We ran optB86b-vdW on Ru2Pt (I4/mmm) and found that its volume is 14.2 Å³ per atom. When In5GaP5Bi (Pmm2) is calculated with GFN1-xTB (tight binding), the volume is 27.8 Å³ per atom. We ran r²SCAN+SOC on YPt3P (P4mm) and found that its volume is 17.3 Å³ per atom. We ran LDA+U on CuAgCdSnSe4 (I-4) and found that its volume is 24.8 Å³ per atom. When MgZn3SeTe3 (No. 25) is calculated with r²SCAN+rVV10, the volume is 27.7 Å³ per atom. We ran BLYP on BaSiN2 (No. 122) (+2.4% biaxial strain in the (110) plane) and found that its volume is 15.8 Å³ per atom. Measurements on unstrained BaSiN2 (Cmce) find a volume of 15.09 Å³/atom (150 K, diffraction). We ran PET-OMat-S (machine-learned potential) on silver tantalate (No. 148) and found that its volume is 14.1 Å³ per atom. Experimentally, AgTaO3 (R3c) has a volume of 12.10 Å³/atom (diffraction). We ran PET-MAD-S 1.6+D3(BJ) (machine-learned potential) on Mg2Zn3Se4Te (No. 44) and found that its volume is 24.9 Å³ per atom. When SrMgNI (No. 187) is calculated with r2SCAN, the volume is 22.0 Å³ per atom. We ran optPBE-vdW on intermetallic MgGa5 (No. 155) and found that its volume is 19.6 Å³ per atom. When intermetallic Li5Ag (No. 189) is calculated with MACE-MPA-0 (machine-learned potential), the volume is 18.0 Å³ per atom. When lead titanium tin oxide (PbTi2SnO6) (No. 38) (+3.6% biaxial strain in the (001) plane) is calculated with LDA, the volume is 12.3 Å³ per atom. When CaTi2Ga4 (I4/mmm) is calculated with PBEsol, the volume is 17.3 Å³ per atom. We ran HSE06 on intermetallic Ti2Ru3Al (No. 123) and found that its volume is 13.9 Å³ per atom. When AlBN2 (No. 31) is calculated with PBEsol, the volume is 8.0 Å³ per atom. When 3R-silver indium oxide (+0.8% biaxial strain in the (11-20) plane) is calculated with PBEsol+D3(BJ), the volume is 14.7 Å³ per atom. Experiment gives unstrained AgInO2 (R-3m) a volume of 14.63 Å³/atom (diffraction).